Computed values

* Ni2O5Zn [C2/m]: DFT-r2SCAN G-modulus 31 GPa, Young's modulus of elasticity 84 GPa
* two-layer pseudowollastonite (CaSiO3) [C2/c]: the Bethe-Salpeter equation for an X-ray absorption spectrum (on r2SCAN's bands) (remark: at one of O's 5 sites) σ_abs at the first O K-edge XAS peak (BSE) 2.21 Mb
* MnP-type nickel monosilicide [Pnma], wavelength: 555, thickness: 10: DFT-PBEsol minimum plasma energy over polarizations 4.88 eV, ωp,mid/ωp,max (principal values) 0.97, reflectivity at 555 nm 54 %, Q_LSP (−ε′/ε″) at 555 nm 0.00, CIELAB lightness 78, CIELAB red–green component -3
* delafossite silver gallium oxide [R-3m], bands: hse06, direction: fastest, kelvin: 300, field: 300, length: 50, mass: 0.29: ensemble Monte Carlo (on r2SCAN's valleys corrected by HSE06, with an input set by hand) (remark: with an input chosen by hand, still rising where the simulation ends) electron vd,max 2.18 10⁷ cm/s
* BaCu2Sn2 [C2/m], (100)-oriented surface: r2SCAN+rVV10 vacuum work function 1.70 eV
* KSmGeSe4 [P21]: DFT-HSE06 (remark: 4f levels left out) theoretical Eg (direct) 2.60 eV, theoretical Eg^SOC 2.52 eV; vs experiment: band gap 2.2 eV
* HfO4Sn [P2/c], (110)-oriented surface: DFT-r2SCAN surface energy 1.49 J m-2
* Er3Ni6Sn5 [Immm]: linear response in r2SCAN total EPC strength 0.461
* ordered SiTe0.875Se0.125 [R3m]: DFT-HSE06 theoretical VBM–CBM gap 0.10 eV
* In4PtSr [Cmcm]: DFT-r2SCAN compression modulus 61 GPa
* GaSc2Te [Cmcm]: DFT-r2SCAN crystal density 5.28 g/cc, energy above the lowest-energy combination of other phases 3 meV/atom, energy of cohesion 4.31 eV/atom, DOS at EF 0.69 per eV per atom
* Ti4CuO2 [Cmcm], wavelength: 633, thickness: 10: r2SCAN, from the optical spectrum plasma frequency ωp of the free electrons 3.06 eV